Computed values

formula; symmetry; case; method; remark; result; lab value
willemite-II Si3N4; I-43d; neutral Si vacancy, 28-atom cell, N-rich; LDA; -; E_f 8.20 eV; -
NdMn2Si2; I4/mmm, #139; -; PBEsol; -; magnetization M 1.31 Bohr magnetons per atom; saturation moment per atom 1.03 μB (ThCr2Si2 type, powder, 4.2 K, at 20 kOe, Faraday method)
RbSrCO3F; P-6m2, #187; (11-20) surface, 7.9 Å thick film; HSE06; -; EA 1.51 eV; -
SrZrO2; R3m, #160; -; PBEsol; doubtful: the gap is so narrow that the bands may be inverted; hole effective mass (harmonic mean over directions) 1.346 m₀; -
fluorite-type titanium dihydride; -; (110) surface, 10.9 Å thick film; PBEsol; -; calculated band gap 0.00 eV; bulk TiH2 (Fm-3m): band gap 0 eV (metallic, no gap)
MoRu; P-6m2, #187; (11-20) surface, 8.2 Å thick film; LDA; -; density of states within about 0.2 eV of the Fermi energy 0.986 states/eV per atom; -
CoNiPd2Ge2Si2; Pm, #6; -; PBEsol; -; "density of states within about 0.4 eV of the Fermi energy 0.342 states/eV per atom; mixing energy relative to CoNi3Ge2Si2 and CoPd3Ge2Si2 in the Pm structure 41.45 meV atom⁻¹"; -
Fe7Pd; Im-3m, #229; -; EAM (force field); -; V/N 12.0 Å3/atom; -
YCl3 (yttrium(III) chloride); Pm-3m, #221; -; r2SCAN; -; V/N 36.4 Å3/atom; YCl3 (C2/m): volume 31.05 Å³/atom (diffraction)
SiGe; R3m; (11-20) surface, 6.0 Å film, hydrogen-capped; PBE; -; calculated lowest direct band-gap energy E_dir 1.458 eV; -
MoGeSi; I4mm, #107; (110) surface, 11.5 Å thick film; PBEsol; -; "average nearest-neighbor distance ⟨dNN⟩ 2.565 Å; separation of the film's two opposite outermost atomic planes 9.379 Å; shortest nearest-neighbor distance 2.494 Å"; -
W3Mo; P21/m, #11; (010) surface, 6.7 Å thick film; PET-OMAD-S (machine-learned potential); -; surface energy γ 3.42 J m⁻²; -
CdPb; P-6m2; (11-20) surface, 6.8 Å film; PW91; -; work function Φ 3.47 eV; -
LaNi2SnSi; I4mm, #107; -; PBEsol; -; density of states within about 0.4 eV of the Fermi energy 0.750 states/eV per atom; -
CrFeO3; R-3, #148; neutral vacant chromium site, 40-atom simulation cell, with respect to the elemental phases; PBE; -; E_f 4.62 eV; -
Pb4SnSeS4; Imm2, #44; -; PBE; -; ΔEf -0.52 eV per atom; -